First-principles data

PBEsol predicts that CdSc3C (Pm-3m) has a softest optical mode frequency at q = 0 (negative if unstable) of 123.2 cm-1.
HISS predicts that Mg3PbSe4 (I-42m) has a theoretical minimum direct energy gap of 3.078 eV.
PET-OMAD-S (machine-learned potential) gives ordered ZrSi0.5Ge0.5O4 (I-4) a volume per atom of 10.1 Å3/atom.
r²SCAN gives InS (Pnnm) (biaxially strained by -1% in the (100) plane) (remark: without LO-TO splitting) a top zone-centre optical mode of 343 cm-1. When unstrained InS (Pnnm) is measured, the highest zone-centre phonon is 317.6 cm⁻¹ (single crystal, 300 K, Raman scattering).
HSE06 gives Pd5Ge (C2/m) an average DOS within approximately ±0.2 eV of the Fermi level of 0.379 states/eV per atom.
PBEsol predicts that Cu3VS2Te2 (Cmm2) has a m_e* of 1.29 m_0.
PBEsol predicts that ScHfRuCo (F-43m) has a softest optical mode frequency at q = 0 (negative if unstable) of 161.3 cm-1, an electron-phonon coupling constant λ of 0.097 and a conduction-electron mean free path at 300 K of 29.93 nm.
optB88-vdW predicts that Nb2Tl (I4/mmm) has an average DOS within approximately ±0.2 eV of the Fermi level of 0.838 states/eV per atom and a ⟨v_F⟩ of 3.438 10⁵ m/s.
r²SCAN gives Ta4NiIr7 (C2/m) ((001) plane strained biaxially by +2%, remaining dimensions unchanged) an average DOS within approximately ±0.4 eV of the Fermi level of 0.558 states/eV per atom, an energy difference ΔE with respect to the unstrained lattice of 25.63 meV per atom and an average of the two in-plane principal stresses (tension taken as positive) of 13.04 GPa.
HSE06 predicts that PdNi2AgCu2 (Cmmm) has a net spin moment of 0.32 Bohr magnetons per atom.
r2SCAN+D3(BJ) gives TaNbCSe2 (P3m1) an average DOS within approximately ±0.2 eV of the Fermi level of 0.194 states/eV per atom.
HSE06 gives RbTlS (P3m1) a theoretical minimum direct energy gap of 2.231 eV.